Computed values

Task: estimate the HSEsol result for cubic O3Re [Pm-3m, #221] (pressurized to 12 GPa).
Answer: volume 12.3 Å³/atom
Experimentally, O3Re (Pm-3m) at ambient pressure has a volume of 13.02 Å³/atom (diffraction).

Q: What does r2SCAN+D3(BJ)-ATM give for SrMgS4 [I222]?
A: The hole mass (harmonic mean over directions) is 0.793 m_e.

Q: What does DFT-r2SCAN give for InGa2Al2N5 [I-4m2]?
A: The volume is 11.7 Å³/atom.

Task: estimate the DFT-PBEsol result for Hg2MgSe2Te [Immm].
Answer: density of states within about 0.2 eV of the Fermi level 0.391 states/eV per atom, shear modulus (Hill average) 19.53 GPa, Young's modulus (Hill average) 53.08 GPa, Poisson's ratio (Hill average) 0.359, longitudinal speed of sound in a polycrystal 3.268 km/s and transverse speed of sound in a polycrystal 1.534 km/s

Q: What does r2SCAN+rVV10 give for SSe3SnZr [P3m1, #156] (pressurized to 1.5 GPa)?
A: The computed smallest direct gap is 1.231 eV.

Task: estimate the AM05 result for NaO [P-6m2].
Answer: volume 13.0 Å³/atom
As measured, NaO (P-62m) has a volume of 12.40 Å³/atom (diffraction).

Task: estimate the LDA+U result for Hf2Na2O5 [C2/m, #12] (remark: doubtful).
Answer: hole mass (harmonic mean over directions) 3.056 m_e

Q: What does DFT-HSE06 give for Al2BiSb [P-4m2, #115]?
A: The volume is 30.6 Å³/atom.

Task: estimate the optPBE-vdW result for ScZrRuCo [P4mm] (+1.2% biaxial strain in the (100) plane).
Answer: density of states within about 0.2 eV of the Fermi level 0.448 states/eV per atom, mean Fermi velocity 3.254 10⁵ m/s, energy relative to the unstrained cell 4.346 meV/atom and mean in-plane stress, positive in tension 3.561 GPa

Task: estimate the EAM (force field) result for α-Zr (sheared by +1.5% between the [11-20] and [0001] axes).
Answer: energy relative to the unstrained cell 0.791 meV/atom and shear stress 0.720 GPa

Task: estimate the DFT-r2SCAN result for Pt5W [P-62m, #189] (pressurized to 4.5 GPa).
Answer: volume 15.0 Å³/atom

Task: estimate the DFT-HSE06 result for CaCoGeSi2 [I4mm, #107].
Answer: volume 16.1 Å³/atom

Task: estimate the r2SCAN+D4 result for Cs2Rb3LiF6 [C2] (remark: doubtful).
Answer: hole mass (harmonic mean over directions) 3.747 m_e

Q: What does DFT-PBEsol give for AlKO4Si [I-4, #82]?
A: The computed band gap is 4.73 eV.

Task: estimate the DFT-PBEsol result for SiTa [Cmcm, #63] (remark: without LO-TO splitting).
Answer: highest zone-center phonon frequency 463 cm-1

Q: What does HLE17 give for CuGaSe2 [P3m1, #156] (constrained to the CuInSe2 lattice) (remark: doubtful)?
A: The mean Fermi velocity is 2.330 10⁵ m/s.